1. hexagonal BCo4La (space group #191), double counting: fixed, kelvin: 600: PBEsol+DMFT at 600 K with a fixed double counting, paramagnetic calculated paramagnetic-phase band gap from dynamical mean-field theory 0.0 eV, DMFT mass enhancement 2.5, DMFT-calculated electronic heat capacity coefficient per f.u. 94.1 mJ/(mol K²), DMFT long-time local moment along one axis in the paramagnetic state, maximum over sites 1.3 μ_B, largest equal-time local moment ⟨m_z²⟩^(1/2) from dynamical mean-field theory (DMFT) 1.74 μ_B
2. monoclinic NaS2Sb: HSE06 calculated bandgap energy 1.40 eV; vs expt.: band gap = 1.73 eV (monoclinic, powder, 300 K, UV-Vis diffuse reflectance)